First-principles data

MgSiN2 (space group P3m1, no. 156) by PBE -> lowest Γ-point phonon frequency excluding acoustic modes (imaginary reported as negative) 207.7 cm-1
MgZnO2 (space group P-6m2, no. 187), -2.25% biaxial (10-10) strain at constant perpendicular cell length by PBE+U -> calculated bandgap energy 1.93 eV; vs experiment: MgZnO2 (alloy, P63mc): band gap 4.5 eV (film)
Zn3S2Se (space group P3m1, no. 156) by B3LYP -> calculated bandgap energy 2.71 eV
Mn3SSe2 (space group C2/m) by LAK -> electron band mass 1.18 m₀
HfPd2 (space group I4/mmm), +1.6% biaxial strain in the (001) plane by PET-OMAD-S (machine-learned potential) -> lowest Γ-point phonon frequency excluding acoustic modes (imaginary reported as negative) 123.4 cm-1
ReMoO6 (space group P4212, no. 90) by r2SCAN -> formation energy from the elements -1.89 eV/atom
γ-HFeO2 (space group Cmcm, no. 63) by LDA (remark: not the ground state) -> density of electronic states g(E) within roughly 0.2 eV on either side of the Fermi level 0.660 states/eV per atom, spin polarization near the Fermi level -29.31 %, largest single-site spin moment (m_max) 3.941 Bohr magnetons; vs experiment: HFeO2 (Pnma): ordered moment 4.45 μB (for Fe, at 15 K, by neutron diffraction, on a powder)
SrBiCuS3 (space group Cmcm) by AM05 -> average volume per atom 22.3 Å³/atom
AsBiSe2Te (space group R3m, no. 160) by r²SCAN+D3(BJ) -> calculated minimum vertical band gap 0.671 eV
Pt2GaSb (space group Pmn21, no. 31), biaxially strained by +1.2% in the (001) plane by TPSS -> density of electronic states g(E) within roughly 0.2 eV on either side of the Fermi level 0.257 states/eV per atom
FePt2Ni5 (space group P4/mmm, no. 123) by EAM (force field) -> elastic stiffness c44 100.6 GPa, Poisson's ratio (Voigt–Reuss–Hill average) 0.357, polycrystalline P-wave velocity 4.643 km s⁻¹, isotropic aggregate VS 2.189 km s⁻¹, θD from the mean sound velocity 324.9 K
CdAgPO4 (space group Cmcm), -0.5% biaxial strain in the (001) plane by PBEsol -> largest P–ligand distance in the first coordination shell 1.575 Å, ε⊥ (normal to the (001) plane) 0.529 %
ZrMoCN (space group P3m1), +3% uniaxial strain along [0001] by LDA -> average volume per atom 11.2 Å³/atom
ScNbO4 (space group Cmmm, no. 65) by PBEsol -> average volume per atom 12.0 Å³/atom
KTaO3 (space group Pm-3m), -4.5% uniaxial strain along [111], other dimensions held by r2SCAN -> strain energy 30.07 meV atom⁻¹, longitudinal stress in uniaxial tension (+) or compression (−) -17.41 GPa
Be2TaVC2 (space group P-6m2, no. 187), biaxially strained by +0.75% in the (10-10) plane by PBEsol -> average volume per atom 8.6 Å³/atom
VSe2 (space group R3m, no. 160) by PBE+D3(BJ) -> density of electronic states g(E) within roughly 0.2 eV on either side of the Fermi level 0.442 states/eV per atom, mean carrier speed at the Fermi energy 2.232 10⁵ m/s, spin polarization near the Fermi level -40.31 %, largest single-site spin moment (m_max) 0.818 Bohr magnetons, direction-averaged ωp 2.055 eV, intraband plasma frequency ωp (E ∥ ab) 2.263 eV
Zn2SnGeO6 (space group C2/m, no. 12), uniaxial [001] strain of +2%, laterally clamped by r2SCAN (remark: doubtful) -> reciprocal of the direction-averaged inverse hole effective mass 1.422 m₀
Mn6FeCu (space group Pm-3) by r2SCAN (remark: doubtful) -> average volume per atom 10.5 Å³/atom
RuNi3Ge3Si (space group Pm, no. 6), biaxially strained by +2.4% in the (001) plane by PBEsol -> largest Ni–ligand distance in the first coordination shell 2.938 Å, ε⊥ (normal to the (001) plane) -2.242 %
K2CoPtF6 (space group P4/mmm, no. 123) by WC -> average volume per atom 14.8 Å³/atom
Fe2Pt3 (space group R-3m, no. 166), AFM stacking of FM (11-20) layers by r²SCAN+rVV10 (remark: doubtful: it includes the strain energy of another functional's geometry) -> E − EFM (reference started ferromagnetic) 135.7 meV per Fe atom
cubic KNbO3 by GW (G₀W₀@PBE) -> calculated bandgap energy 2.26 eV
In2Cu (space group Fm-3m) by PET-OMat-S (machine-learned potential) -> average volume per atom 21.5 Å³/atom